{"compound": "KNa₂Au₃P₂", "space_group": "R-3m, #166", "system": "+1.5% [1-100]/[0001] shear strain", "method": "HSE06", "lowest optical phonon frequency at Γ (imaginary shown as negative) [cm⁻¹]": 31.76}
{"compound": "cubic antiperovskite Ca₃AuN", "method": "MS-PBEl", "electronic DOS in a window of about ±0.2 eV centered on the Fermi energy [states/eV per atom]": 0.535}
{"compound": "MgZn₄S₃Se₂", "space_group": "R3m, #160", "system": "[1-100] axis strained uniaxially by +3.6%", "method": "PBEsol", "unit-cell edge length c [angstrom]": 47.60, "mass density [g cm⁻³]": 4.188, "mean nearest-neighbour distance [angstrom]": 2.374, "shortest Mg nearest-neighbour distance [angstrom]": 2.421, "distance from magnesium to the furthest atom in its first coordination sphere [angstrom]": 2.454, "avg. transverse strain εT [%]": -1.061}
{"compound": "Ti₄ZnC₂S", "space_group": "P-6m2, #187", "method": "SevenNet-0 (machine-learned potential)", "c44 [GPa]": 64.39, "Poisson's ratio (Voigt–Reuss–Hill average)": 0.273, "longitudinal wave speed cL in a polycrystal [km s⁻¹]": 6.637, "isotropic aggregate VS [km s⁻¹]": 3.709, "Debye temperature from elastic constants [K]": 519.1}
{"compound": "AsTe₃", "space_group": "P4/mmm, #123", "method": "PBEsol", "electronic DOS in a window of about ±0.2 eV centered on the Fermi energy [states/eV per atom]": 0.517, "avg. Fermi velocity vF [10⁵ m/s]": 12.84}
{"compound": "Tl3SeCl", "space_group": "C2/m", "system": "on the lattice of Tl3SCl", "method": "r2SCAN+rVV10", "mean nearest-neighbour distance [angstrom]": 2.984, "average distance from the Se site to its 6 nearest neighbors [angstrom]": 2.997}
{"compound": "CsRbMg₂Bi₂", "space_group": "P4mm, #99", "method": "PBEsol", "bulk modulus [GPa]": 18}
{"compound": "Sc₄SnN₂Se", "space_group": "P-6m2, #187", "method": "r2SCAN+SOC", "cell volume per atom [Å3/atom]": 16.2}
{"compound": "NaRhO2", "space_group": "R3m", "method": "PBEsol", "formation energy [eV atom⁻¹]": -1.17}
{"compound": "Cu2ZnGeTe4", "space_group": "I-4", "system": "-1.5% biaxial strain in the (001) plane, other dimensions held", "method": "MACE-MPA-0 (machine-learned potential)", "energy difference ΔE with respect to the unstrained lattice [meV/atom]": 3.944, "average of the two in-plane principal stresses (tension taken as positive) [GPa]": -1.531}
{"compound": "Zr₄Ta₄ZnAu₃", "space_group": "I4mm, #107", "method": "r²SCAN", "electronic DOS in a window of about ±0.4 eV centered on the Fermi energy [states/eV per atom]": 0.796}
{"compound": "RaMgAsH", "space_group": "P3m1", "method": "r²SCAN", "lowest optical phonon frequency at Γ (imaginary shown as negative) [cm⁻¹]": 87.61}
{"compound": "delafossite CuAlO₂", "space_group": "R-3m, #166", "method": "HLE16", "theoretical energy band gap [eV]": 2.60}
{"compound": "Ca₄SeS₅", "space_group": "Cm, #8", "method": "PBEsol", "formation energy [eV atom⁻¹]": -1.60}
{"compound": "beta-cristobalite-type GeO2", "space_group": "I-42d", "system": "+2% biaxial strain in the (001) plane", "method": "r²SCAN", "out-of-plane strain ε⊥ for the (001) orientation [%]": -1.830}
{"compound": "SnPtS₄", "space_group": "P-3m1, #164", "method": "HSE06+D3(BJ)", "theoretical minimum direct band gap [eV]": 2.285}
{"compound": "BaSrSc₄S₄Se₄", "space_group": "C222, #21", "method": "r²SCAN", "directional harmonic mean hole mass ⟨1/mh*⟩⁻¹ [mₑ]": 1.638, "maximum zone-centre vibrational frequency of the computational cell [cm⁻¹]": 382.0}
{"compound": "Sb₄BNAs₄", "space_group": "I-4, #82", "method": "PBEsol", "c33 [GPa]": 118.1, "c44 [GPa]": 23.22, "Poisson's ratio (Voigt–Reuss–Hill average)": 0.320, "longitudinal wave speed cL in a polycrystal [km s⁻¹]": 3.723, "isotropic aggregate VS [km s⁻¹]": 1.915, "Debye temperature from elastic constants [K]": 229.2}
{"compound": "PtPd", "space_group": "P-6m2, #187", "method": "r²SCAN", "cell parameter a [angstrom]": 2.738, "unit-cell edge length c [angstrom]": 4.683, "mass density [g cm⁻³]": 16.46, "mean nearest-neighbour distance [angstrom]": 2.738}
{"compound": "Mg4IrCu", "space_group": "I422", "method": "PET-OMat-S (machine-learned potential)", "formation energy [eV atom⁻¹]": -0.27}
{"compound": "BaSrW₂O₈", "space_group": "I-4, #82", "method": "PBEsol", "bulk modulus [GPa]": 66}
{"compound": "TaGe₂", "space_group": "Fddd, #70", "method": "optB88-vdW", "lowest optical phonon frequency at Γ (imaginary shown as negative) [cm⁻¹]": 77.75}
{"compound": "Na₅PS", "space_group": "P4/mmm, #123", "method": "PBEsol+D3", "theoretical minimum direct band gap [eV]": 0.875}
{"compound": "Ti₅Co", "space_group": "P4/mmm, #123", "method": "PET-OMat-S (machine-learned potential)", "c44 [GPa]": 58.95, "Poisson's ratio (Voigt–Reuss–Hill average)": 0.329, "longitudinal wave speed cL in a polycrystal [km s⁻¹]": 5.805, "isotropic aggregate VS [km s⁻¹]": 2.930, "Debye temperature from elastic constants [K]": 389.6}
{"compound": "Ga₂AlN₃", "space_group": "Imm2, #44", "system": "biaxial ε∥ = +2%, (001) plane", "method": "PBEsol", "theoretical energy band gap [eV]": 2.28, "measured": "Ga2AlN3 (alloy, P63mc): band gap = 4.09 eV (film, photoluminescence peak)"}
{"compound": "Cd₅S₃Te₂", "space_group": "I-4m2, #119", "system": "[001] axis strained uniaxially by -2.25%", "method": "rev-vdW-DF2", "energy difference ΔE with respect to the unstrained lattice [meV/atom]": 0.882, "stress along the uniaxial loading direction (positive for tension) [GPa]": -0.423}
{"compound": "ZnAlBO₄", "space_group": "I-4, #82", "system": "biaxial ε∥ = -0.8%, (001) plane", "method": "r2SCAN+D4", "energy difference ΔE with respect to the unstrained lattice [meV/atom]": 0.789, "average of the two in-plane principal stresses (tension taken as positive) [GPa]": -1.571}
{"compound": "Cd2ZnS2Te", "space_group": "I-4m2", "method": "AK13", "electron effective mass m* [mₑ]": 0.24}
{"compound": "Be₃CdZn₂Se₆", "space_group": "P3m1, #156", "method": "LDA", "cell volume per atom [Å3/atom]": 19.8}
{"compound": "Sr2LaFeO6", "space_group": "Fm-3m", "method": "BLYP", "remark": "not the ground state", "formation energy [eV atom⁻¹]": -2.65}
{"compound": "Gd2B", "space_group": "R-3m", "method": "HSE03", "electronic DOS in a window of about ±0.2 eV centered on the Fermi energy [states/eV per atom]": 0.562, "spin polarization P close to the Fermi level [%]": -11.49, "maximum site-projected spin moment [μ_B]": 7.268}
{"compound": "UCdNAs", "space_group": "R-3m, #166", "method": "PBEsol", "cell volume per atom [Å3/atom]": 18.5}